DFT (PBEsol) gives Fe3CoB4 (space group C2221, no. 20) a density of 7.218 g/cm³, a mean distance to the nearest neighbour of 1.949 Å, a lattice constant a of 4.113 Å, a lattice constant b of 14.70 Å and a lattice constant c of 4.106 Å.
DFT (PBEsol) predicts that CdGeCO (space group R3m, no. 160) has a density of 5.885 g/cm³, a mean distance to the nearest neighbour of 2.012 Å, a lattice constant a of 3.535 Å, a lattice constant c of 16.67 Å and a mean distance from the Cd site to its 4 nearest neighbours of 2.216 Å.
DFT (PBEsol) predicts that PbZnSeTe (space group R3m) has a density of 7.841 g/cm³, a mean distance to the nearest neighbour of 2.839 Å, a lattice constant a of 4.132 Å, a lattice constant c of 20.59 Å and a mean distance from the Zn site to its 6 nearest neighbours of 2.786 Å.
r2SCAN meta-GGA predicts that GaAl3Sb4 (space group Pmm2) has a density of 4.686 g/cm³, a mean distance to the nearest neighbour of 2.689 Å, a lattice constant a of 4.487 Å, a lattice constant b of 5.987 Å, a lattice constant c of 8.413 Å and a mean distance from the Sb site to its 5 nearest neighbours of 2.818 Å.
DFT (PBEsol) gives HfZr3Se8 (space group Cmmm, no. 65) a density of 6.655 g/cm³, a mean distance to the nearest neighbour of 2.745 Å, a lattice constant a of 8.296 Å, a lattice constant b of 13.24 Å, a lattice constant c of 4.924 Å and a mean distance from the Se site to its 4 nearest neighbours of 2.818 Å.
rev-vdW-DF2 predicts that NiVN2Br2 (space group P-6m2) has a density of 5.037 g/cm³, a mean distance to the nearest neighbour of 2.084 Å, a lattice constant a of 3.252 Å, a lattice constant c of 10.70 Å and a mean distance from the Ni site to its 6 nearest neighbours of 2.510 Å.
DFT (PBE) gives cubic BiAlO3 (P = 2.5 GPa) a density of 8.751 g/cm³, a mean distance to the nearest neighbour of 2.045 Å and a shortest distance from Bi to another atom of 2.671 Å. As measured, BiAlO3 (perovskite, R3c) at ambient pressure has a density of 8.201 g/cm³ (from unit-cell volume).
DFT (PBEsol) predicts that Mn3GaN (space group Pm-3m, no. 221) ((001) plane strained biaxially by -0.8%) has a density of 8.073 g/cm³, a mean distance to the nearest neighbour of 2.006 Å, a shortest distance from N to its first shell of neighbours of 1.848 Å, a longest distance from N to its first shell of neighbours of 1.871 Å and a strain normal to the (001) plane of 0.427 %.
DFT (PBEsol) gives Sn2SiC2 (space group R3m) a density of 5.731 g/cm³, a mean distance to the nearest neighbour of 2.137 Å, a lattice constant a of 3.273 Å, a lattice constant c of 54.26 Å and a mean distance from the Sn site to its first shell of neighbours of 2.883 Å.
DFT (PBEsol) gives B1 LuS a density of 9.197 g/cm³, a mean distance to the nearest neighbour of 2.654 Å, a lattice constant a of 5.308 Å and a mean distance from the Lu site to its 6 nearest neighbours of 2.654 Å. Experiment gives it a = 5.348 Å (diffraction).
DFT (PBE) predicts that Y2ScAlO6 (space group P4/mmm, no. 123) has a density of 4.966 g/cm³, a mean distance to the nearest neighbour of 2.044 Å, a lattice constant a of 3.887 Å, a lattice constant c of 7.651 Å and a mean distance from the Y site to its 12 nearest neighbours of 2.735 Å.
DFT (PBE) gives B11 TiCu a density of 6.402 g/cm³, a mean distance to the nearest neighbour of 2.606 Å, a lattice constant a of 3.124 Å, a lattice constant c of 5.922 Å and a shortest distance from Cu to another atom of 2.569 Å. In experiments on it, a = 3.118, c = 5.921 Å (θ-CuTi). In experiments on TiCu (amorphous), the density is 6.25 g/cm³.
DFT (PBEsol) predicts that NaHgAs3O6 (space group R3, no. 146) has a density of 4.390 g/cm³, a mean distance to the nearest neighbour of 1.849 Å, a lattice constant a of 9.764 Å, a lattice constant c of 7.482 Å and a mean distance from the Na site to its 9 nearest neighbours of 2.967 Å.
DFT (PBEsol) gives TiWCP (space group R3m, no. 160) a density of 9.146 g/cm³, a mean distance to the nearest neighbour of 2.215 Å, a lattice constant a of 3.136 Å, a lattice constant c of 17.57 Å and a mean distance from the P site to its 6 nearest neighbours of 2.567 Å.
DFT (PBEsol) predicts that AgSbOS (space group P3m1, no. 156) has a density of 6.127 g/cm³, a mean distance to the nearest neighbour of 2.285 Å, a lattice constant a of 3.779 Å, a lattice constant c of 18.25 Å and a mean distance from the S site to its first shell of neighbours of 2.441 Å.
DFT (PBEsol) gives cubic perovskite AgNbO3 a density of 6.716 g/cm³, a mean distance to the nearest neighbour of 2.137 Å, a lattice constant a of 3.947 Å and a mean distance from the Nb site to its 6 nearest neighbours of 1.974 Å. Measurements on it find a = 3.96 Å (cubic Pm-3m, 903 K). Measurements on AgNbO3 (phase not stated) find a density of 6.8 g/cm³ (theoretical (X-ray) density).
DFT (PBEsol) predicts that KLiWCl6 (space group F-43m) has a density of 3.392 g/cm³, a mean distance to the nearest neighbour of 2.577 Å, a lattice constant a of 9.534 Å and a mean distance from the Li site to its 12 nearest neighbours of 3.371 Å.
DFT (PBE) predicts that Li2Ca2AsSb (space group P4mm, no. 99) has a density of 2.649 g/cm³, a mean distance to the nearest neighbour of 2.713 Å, a lattice constant a of 5.067 Å, a lattice constant c of 7.098 Å and a mean distance from the Li site to its first shell of neighbours of 2.597 Å.
DFT (PBEsol) gives SnBeSe2 (space group R-3m, no. 166) a density of 5.948 g/cm³, a mean distance to the nearest neighbour of 2.616 Å, a lattice constant a of 3.729 Å, a lattice constant c of 19.87 Å and a mean distance from the Be site to its 6 nearest neighbours of 2.498 Å.
DFT (PBEsol) gives InAlO3 (space group Pm-3m, no. 221) a density of 6.337 g/cm³, a mean distance to the nearest neighbour of 1.991 Å, a lattice constant a of 3.677 Å and a mean distance from the In site to its 12 nearest neighbours of 2.600 Å.
PBE+D3(BJ) gives Sc2Bi2AsCl (space group P3m1, no. 156) a density of 6.826 g/cm³, a mean distance to the nearest neighbour of 2.889 Å, a lattice constant a of 3.614 Å, a lattice constant c of 26.60 Å and a mean distance from the Sc site to its first shell of neighbours of 3.041 Å.
r²SCAN+D3(BJ) gives trigonal Se a density of 4.856 g/cm³, a mean distance to the nearest neighbour of 2.384 Å, a lattice constant c of 5.022 Å and a shortest distance from Se to another atom of 2.384 Å. Experimentally, Se (P3121) has a density of 4.81 g/cm³ (hexagonal chains, 298 K) and a = 4.36, c = 4.95 Å (gray, 298 K).
DFT (PBEsol) predicts that RuNiGeSi (space group Pm) has a density of 8.193 g/cm³, a mean distance to the nearest neighbour of 2.353 Å, a lattice constant a of 5.630 Å, a lattice constant b of 3.066 Å, a lattice constant c of 6.116 Å and a β of the conventional cell of 90.07 °.
r2SCAN meta-GGA gives SrPd2As2 (space group I4/mmm, no. 139) a density of 7.501 g/cm³, a mean distance to the nearest neighbour of 2.716 Å, a lattice constant a of 4.396 Å, a lattice constant c of 10.32 Å and a mean distance from the As site to its 5 nearest neighbours of 2.555 Å. As measured, it has a = 4.383, c = 10.179 Å.
DFT (PBEsol) gives PbSi4 (space group I-4m2) a density of 4.566 g/cm³, a mean distance to the nearest neighbour of 2.429 Å, a lattice constant a of 4.014 Å, a lattice constant c of 28.85 Å and a mean distance from the Si site to its 4 nearest neighbours of 2.442 Å.
DFT (PBE) predicts that GeTiCSn (space group Pmm2) has a density of 5.321 g/cm³, a mean distance to the nearest neighbour of 2.218 Å, a lattice constant a of 3.446 Å, a lattice constant b of 3.461 Å, a lattice constant c of 6.574 Å and a mean distance from the Ti site to its 2 nearest neighbours of 2.017 Å.
DFT (PBEsol) gives Zn2AlTaO6 (space group Fm-3m, no. 225) a density of 6.673 g/cm³, a mean distance to the nearest neighbour of 2.013 Å, a lattice constant a of 7.564 Å and a mean distance from the Zn site to its 12 nearest neighbours of 2.675 Å.
PBE+D3(BJ) predicts that Cl (space group Fmmm, no. 69) (P = 2 GPa) has a density of 2.659 g/cm³, a mean distance to the nearest neighbour of 2.571 Å and a mean distance from the Cl site to its 5 nearest neighbours of 2.758 Å. In the lab, Cl (solid, Cmce) at ambient pressure shows a density of 2.09 g/cm³ (solidified gas).
DFT (PBE) predicts that cubic Laves phase NaAu2 ((001) plane strained biaxially by -1.5%) has a density of 11.20 g/cm³, a mean distance to the nearest neighbour of 2.928 Å, a shortest distance from Na to its first shell of neighbours of 3.253 Å, a longest distance from Na to its first shell of neighbours of 3.425 Å and a strain normal to the (001) plane of 1.840 %.
DFT (PBEsol) gives BaCaZr2O6 (space group P4/mmm, no. 123) a density of 5.311 g/cm³, a mean distance to the nearest neighbour of 2.242 Å, a lattice constant a of 5.866 Å, a lattice constant c of 4.142 Å and a mean distance from the Ca site to its 12 nearest neighbours of 2.915 Å.
DFT (PBE) gives Sn2PbSe3 (space group P-3m1, no. 164) a density of 6.604 g/cm³, a mean distance to the nearest neighbour of 3.045 Å, a lattice constant a of 4.322 Å, a lattice constant c of 10.59 Å and a mean distance from the Pb site to its 6 nearest neighbours of 3.100 Å.
DFT (PBEsol) predicts that La4LiGaO8 (space group C2/m, no. 12) has a density of 6.883 g/cm³, a mean distance to the nearest neighbour of 2.126 Å, a lattice constant a of 12.56 Å, a lattice constant b of 5.356 Å, a lattice constant c of 5.451 Å and a β of the conventional cell of 90.09 °.